First-principles data

## Cd$_3$Mg$_3$SSe$_5$ (space group P3m1)
DFT-PBE results
cell length a: 4.290 Å
unit-cell edge length c: 20.84 Å

## L12 Cu$_3$Au (space group Pm-3m), (111) surface, 4.3 Å thick layer
optB86b-vdW results
remark: doubtful: the k-mesh, or the interpolation on it, may be too coarse
electronic DOS in a window of about ±0.2 eV centered on the Fermi energy: 0.315 states/eV per atom

## HfWO$_4$ (space group P2$_1$), (100) surface, 9.8 Å thick layer
LAK results
calculated E$_g$^dir: 0.549 eV

## 1T-SnSe$_2$ (space group P-3m1), S-for-Se substitution, on 1 of 18 sublattice sites
DFT (LDA) results
remark: doubtful: it includes the strain energy of another functional's geometry
substitution energy: -0.24 eV

## Sc$_3$InN$_4$ (space group C2/m), (010) surface, 6.4 Å thick layer
DFT-PBEsol results
average nearest-neighbor distance: 2.076 Å
film thickness t from the outermost nuclear positions: 4.768 Å
closest atom–atom distance: 2.029 Å

## TiNbCN (space group R3m), neutral C vacancy, 28-atom cell
DFT-PBEsol results
electronic DOS in a window of about ±0.4 eV centered on the Fermi energy: 0.380 states/eV per atom

## HfTiN$_2$ (space group P2/m)
DFT-PBEsol results
calculated electronic band gap: 0.00 eV

## rock-salt AgCl (space group Fm-3m), (001) surface, 22.2 Å thick layer
DFT-r2SCAN results
calculated E$_g$^dir: 2.745 eV
measured: bulk AgCl (Fm-3m): smallest direct gap = 5.15 eV

## W$_2$MoSiGe$_5$ (space group C2), (001) surface, 13.5 Å thick layer
SevenNet-0 (machine-learned potential) results
surface energy: 0.66 J/m2

## Ag2CeYSe4 (space group C2/m), (100) surface, 18.5 Å film
DFT-PBEsol results
largest on-site spin moment: 0.937 μB

## zinc-blende InN
SevenNet-l3i5+D3(BJ) (machine-learned potential) results
bulk modulus K: 129 GPa
measured: InN (wurtzite, P63mc): bulk modulus = 139 GPa (X-ray)

## ScGaN$_2$ (space group Fd-3m), (001) surface, 10.9 Å thick layer
DFT-PBEsol results
surface energy: 1.08 J/m2

## vacancy-ordered double perovskite Cs$_2$SnI$_6$
MACE-MPA-0 (machine-learned potential) results
ΔH$_f$: -1.09 eV atom⁻¹

## Ni$_3$Sn$_4$ (space group C2/m)
DFT-PBEsol results
ΔH$_f$: -0.30 eV atom⁻¹
measured: formation enthalpy = -168 kJ/mol, or -0.2487 eV/atom (solution calorimetry in liquid tin)

## TaNb$_3$N$_4$ (space group Pmm2), neutral N vacancy (next to 5 Nb and 1 Ta), 32-atom host supercell, chemical potentials taken from the elemental phases
RPBE results
remark: doubtful: it includes the strain energy of another functional's geometry
defect formation energy: 4.37 eV

## MgCdAl$_4$O$_8$ (space group F-43m)
DFT-PBEsol results
ΔH$_f$: -2.80 eV atom⁻¹

## Ga$_2$AlPAs$_2$ (space group P3m1)
DFT-PBEsol results
cell length a: 3.958 Å
unit-cell edge length c: 9.692 Å

## ScTaS$_6$ (space group Pm)
SevenNet-l3i5+D3(BJ) (machine-learned potential) results
min. optical phonon freq. at Γ (imag. as negative): 67.73 1/cm

## O3-type NaCrS$_2$, (11-20) surface, 5.3 Å thick layer
DFT-r2SCAN results
IP: 4.10 eV

## B27 TiSi, (100) surface, 9.7 Å thick layer
DFT-PBE results
electronic DOS in a window of about ±0.2 eV centered on the Fermi energy: 0.555 states/eV per atom

## TaSe$_2$ (space group P6$_3$/mmc), freestanding sheet, 1 layer thick
optB88-vdW results
electronic DOS in a window of about ±0.2 eV centered on the Fermi energy: 0.827 states/eV per atom

## In (space group R-3m), neutral H at an interstitial site, supercell of 27 atoms
DFT-PBEsol results
electronic DOS in a window of about ±0.4 eV centered on the Fermi energy: 0.427 states/eV per atom

## CuGaAl$_4$O$_8$ (space group F-43m), neutral O vacancy (next to 3 Al and 1 Ga), supercell of 28 atoms
vdW-DF-cx results
electronic DOS in a window of about ±0.4 eV centered on the Fermi energy: 0.050 states/eV per atom

## Sn$_2$Pb$_2$SiGe$_5$ (space group C2)
DFT-r2SCAN results
remark: doubtful: it includes the strain energy of another functional's geometry
energy of mixing ΔE$_{mix}$ (reference states: Sn$_2$Si$_3$Ge$_5$ and Sn$_2$Pb$_3$Ge$_5$, both in space group C2): 9.445 meV per atom

## MgO, thin (10-10)-oriented layer, roughly 12 Å in thickness, outermost Mg sites occupied by Ni
DFT-PBEsol results
electronic DOS in a window of about ±0.2 eV centered on the Fermi energy: 0.307 states/eV per atom

## TaSnS$_4$ (space group P2/m)
rev-vdW-DF2 results
electronic DOS in a window of about ±0.2 eV centered on the Fermi energy: 0.401 states/eV per atom

## Ti$_2$NCl (space group P-3m1), (10-10) surface, 5.3 Å thick layer
DFT-PBE results
work function: 3.36 eV

## Ga$_2$Al$_2$As$_3$Sb (space group R3m), (11-20) surface, 6.2 Å thick layer
DFT-PBE results
calculated E$_g$^dir: 0.372 eV

## Fe (space group R-3m), under +4.5% of biaxial strain in the (111) plane
DFT-PBEsol results
electronic DOS in a window of about ±0.4 eV centered on the Fermi energy: 0.932 states/eV per atom
spin polarization near the Fermi level: 27.10 %
largest on-site spin moment: 2.231 μB
measured: unstrained Fe (γ (fcc), Fm-3m): ordered moment = 0.7 μB (for Fe, approximate, metastable γ-Fe at low temperature)

## NaLi$_2$Ga$_3$S$_3$Se$_3$ (space group P31m)
RPBE results
remark: doubtful
harmonic average of the effective mass of holes over crystal directions: 0.514 m_0

## NbW2Mo (space group Imm2), (010) surface, 6.8 Å film
PET-OMAD-S (machine-learned potential) results
surface energy: 3.13 J/m2

## AlSc$_2$InN$_4$ (space group I4/mmm), Si-for-N substitution (next to 1 Al, 1 In and 4 Sc), on 1 of 16 sublattice sites
DFT-PBEsol results
remark: doubtful
net spin magnetic moment per cell: 0.110 μB
largest on-site spin moment: 0.023 μB